Calculated properties

ZrNBr, sheet by PBE → mean distance to the nearest neighbour 2.357 Å, height between the outermost atoms 5.967 Å, lattice constant a 3.618 Å, lattice constant b 4.127 Å, mean distance from the Zr site to its 4 nearest neighbours 2.149 Å
KNaBr3 (space group R-3c) by PBE+D4 → energy of formation -1.38 eV/atom
BaTiO3 (space group Amm2), -0.8% biaxial strain in the (001) plane by PET-MAD-S 1.6 (machine-learned potential) → energy relative to the unstrained cell 1.740 meV/atom, mean in-plane stress, positive in tension -2.721 GPa
rhombohedral ordered In₀.₂Ga₀.₈N (space group No. 160) by PET-OMAD-S (machine-learned potential) → bulk modulus 165 GPa
AsGaSe₂Te, 2D slab, +4.5% biaxial strain in its plane by LDA → energy relative to the unstrained cell 31.71 meV/atom, mean in-plane stress, positive in tension 4.163 N/m
fluorite MgF2 (space group Fm-3m) by r2SCAN (remark: without LO-TO splitting) → top optical phonon 409 cm-1; vs experiment: MgF2 (rutile, P42/mnm): highest zone-centre phonon 511.2 cm⁻¹ (single crystal, 300 K, Raman spectroscopy)
monoclinic indium monoselenide by PET-MAD-S 1.6+D3(BJ) (machine-learned potential) (remark: doubtful: it relaxed to a cell whose proportions differ from the given one's by over 8%) → volume 26.9 Å³/atom
Ga3AlO6 (space group Cm), -1.2% uniaxial strain along [010] by PBE → mean electron mass 0.27 m_e
tetragonal B₂NAs (space group No. 115) by GFN1-xTB (tight binding) → volume 9.6 Å³/atom
rhombohedral Al₂Sc₂YAs₅ (space group No. 160) by r2SCAN → calculated band gap 0.00 eV
tetragonal InScYN₃ (space group No. 107), -1% biaxial strain in the (100) plane by SCAN → volume 12.8 Å³/atom
orthorhombic In₄NAs₃ (space group No. 25) by LDA → volume 23.7 Å³/atom
orthorhombic ordered TlCl₀.₅I₀.₅ (space group No. 38), -1.5% uniaxial strain along [100] by GLLB-SC → hole mass (harmonic mean over directions) 0.366 m_e
tetragonal InCaRbP₂ (space group No. 115), +1.2% biaxial strain in the (001) plane by PBEsol+D3(BJ) → energy relative to the unstrained cell 1.780 meV/atom, mean in-plane stress, positive in tension 0.819 GPa
Pd (space group Fm-3m) by r2SCAN → elastic constant C44 61.64 GPa; vs experiment: C44 71.73 GPa (single crystal, 300 K)
Cs2YAgF6 (space group Fm-3m), +4.5% biaxial strain in the (110) plane, other dimensions held by AM05 (remark: doubtful) → hole mass (harmonic mean over directions) 2.393 m_e